tetragonal Zn3SeTe2 (space group P-4m2); r2SCANh; theoretical VBM–CBM gap: 2.08 eV
tetragonal LaCoP (space group I41md); PET-OMat-S (machine-learned potential) (remark: without LO-TO splitting); highest phonon wavenumber at q = 0 (without LO–TO splitting): 317 1/cm
RbKMgH4 (space group I4mm), at 10 GPa; PBEsol+D4; softest optical mode frequency at q = 0 (negative if unstable): 115.8 1/cm; average ε_∞: 3.635; direction-averaged n(0): 1.907; optical anisotropy Δn (n_e − n_o): -0.022
monoclinic K2Ti2O5 (space group C2/m); r2SCAN meta-GGA; average ε_∞: 3.346; direction-averaged n(0): 1.829
orthorhombic TaWMo2N4 (space group Pmm2); PET-MAD-S 1.6 (machine-learned potential) (remark: without LO-TO splitting); highest phonon wavenumber at q = 0 (without LO–TO splitting): 546 1/cm
half-Heusler VCoSn (space group F-43m); GGA-PBEsol; VRH Poisson's ratio: 0.337; longitudinal acoustic velocity (polycrystalline average): 5.526 km s⁻¹; S-wave velocity of the polycrystalline material: 2.739 km s⁻¹; θ_D from elastic constants: 365.6 K
galena (PbS); BLYP; cell volume per atom: 28.7 Å^3/atom [measured: volume 26.06 Å³/atom (250 K, diffraction)]
TaNb3B4 (space group Cm); HISS; cell volume per atom: 11.2 Å^3/atom
monoclinic InGa3As3N (space group Pm); HSE06 hybrid DFT; cell volume per atom: 20.7 Å^3/atom
tetragonal Sr2CuO2F2 (space group I4/mmm); HSE06 hybrid DFT; softest optical mode frequency at q = 0 (negative if unstable): -25.59 1/cm
Sn3TeSe8 (space group R-3m); HSE06+D3(BJ); cell volume per atom: 25.2 Å^3/atom
orthorhombic Cd2Hg3S3Se2 (space group Imm2), -2.4% biaxial strain parallel to (001); HSE06 hybrid DFT; theoretical minimum direct band gap: 0.679 eV; energy difference ΔE with respect to the unstrained lattice: 4.870 meV/atom; average in-plane stress (σ_xx + σ_yy)/2 (tensile > 0): -1.210 GPa